First-principles data

| Crystal | Symmetry | System | Method | Remark | Result | experiment |
|---|---|---|---|---|---|---|
| orthorhombic Zr2CN | Imma | - | GGA-PBE | - | V/N 12.6 Å^3/atom | - |
| trigonal GaAl3B2N6 | P3m1 | - | GW (G0W0@PBE) | - | theoretical minimum direct band gap 4.921 eV | - |
| Sn2SSe3 | P-3m1 | - | r2SCAN+D3(BJ) | - | lattice constant a 3.785 angstrom; cell length c 24.60 angstrom; density 5.512 g/cm3; nearest-neighbor distance averaged over all atoms 2.670 angstrom; smallest first-neighbour distance of sulfur 2.609 angstrom; maximum first-shell bond length around sulfur 2.609 angstrom | - |
| Pt | - | - | GFN1-xTB (tight binding) | - | V/N 17.3 Å^3/atom | volume = 15.08 Å³/atom (diffraction) |
| LiY2ZnIn2 | P-6m2 | - | PET-OMat-S (machine-learned potential) | - | bulk modulus 52 GPa | - |
| Na2TaNbO6 | R3 | - | GGA-PBEsol | doubtful | directional harmonic mean hole mass ⟨1/m_h*⟩⁻¹ 3.361 m0 | - |
| orthorhombic CoPt3Cu3 | Imm2 | - | GGA-PBEsol | - | maximum first-shell bond length around cobalt 2.664 angstrom | - |
| tetragonal IrAl2 | P4/mmm | - | GGA-PBEsol | without LO-TO splitting | top zone-centre optical mode 380 cm^-1 | - |
| hexagonal B2NP | P-6m2 | - | rev-vdW-DF2 | - | bulk modulus 91 GPa | - |
| tetragonal Ge2HfSnO6 | P4/mmm | - | MACE-MPA-0 (machine-learned potential) | without LO-TO splitting | top zone-centre optical mode 805 cm^-1 | - |
| cubic LiH | Fm-3m | -3% biaxial strain parallel to (111), zero out-of-plane strain | DFT-LDA | - | average ε_∞ 5.027 | unstrained LiH (Fm-3m): electronic permittivity = 3.6 (table mostly at 300 K) |
| tetragonal Ag2ZnSnS4 | I-42m | - | r2SCAN+D3(BJ)-ATM | - | theoretical band gap 0.69 eV | - |